DFT results

When CdZn₂Se₃ [P3m1, no. 156] is calculated with PET-OMat-S+D3(BJ) (machine-learned potential), the average volume per atom is 24.6 Å³ per atom.

We ran DFT (PBE) on a (101) slab of tungsten hemiboride [I4/mcm, no. 140] (5.4-Å-thick slab) and found that its ⟨d_NN⟩ is 2.302 Å, its film thickness (nucleus to nucleus) is 3.838 Å and its shortest interatomic distance d_min is 2.281 Å.

We ran DFT (PBEsol) on a (100) slab of orthorhombic zinc silicon nitride (13.1-Å-thick slab) and found that its valence band maximum below the vacuum level is 5.61 eV.

We ran DFT (PBE) on a Ga-on-Cu substitution in copper cobalt sulfide [I4₁/amd, no. 141] (1 out of 4) and found that its electronic DOS in a window of about ±0.4 eV centered on the Fermi energy is 0.326 states/eV per atom.

When a Co-on-Ru substitution in marcasite-type ruthenium diphosphide [Pnnm, no. 58] (dopant: Co, 12.5%) is calculated with r2SCAN meta-GGA, the M_tot per cell is 1 Bohr magnetons and the maximum local spin moment is 0.787 Bohr magnetons.

We ran DFT (PBEsol) on a (101̄0) slab of 1T-nickel ditelluride (6.7-Å-thick slab) and found that its E_vac − E_F is 4.95 eV. In experiments on NiTe2 (P-3m1), the work function is 4.5 eV (single crystal, (0001) face, 300 K, low-energy cutoff in two-photon photoemission).

We ran HSE06 hybrid DFT on a (112̄0) slab of PbSnSSe [R3m, no. 160] (10.5-Å-thick slab) and found that its calculated band gap E_g is 0.76 eV.

When ordered CdSe₀.₅Te₀.₅ [P3m1, no. 156] is calculated with HSE06@PBE, the calculated band gap E_g is 0.94 eV.

When LaCo₂Ge₂ [I4/mmm, no. 139] is calculated with revPBE, the electronic DOS in a window of about ±0.2 eV centered on the Fermi energy is 0.991 states/eV per atom.

We ran B3LYP on CsK3F4 [Pm-3m] and found that its calculated band gap E_g is 7.18 eV.

When a (112̄0) slab of ordered WGe₀.₅Si₀.₅ [P6̄m2, no. 187] (7.8-Å-thick slab) is calculated with DFT (PBE), the electronic DOS in a window of about ±0.2 eV centered on the Fermi energy is 0.703 states/eV per atom.

When TiSi₃C₄ [P4̄3m, no. 215] is calculated with DFT (PBEsol), the ⟨ε_∞⟩ is 10.62, the zero-frequency electronic refractive index (directional average) is 3.259 and the optical birefringence (extraordinary minus ordinary) is 0.000.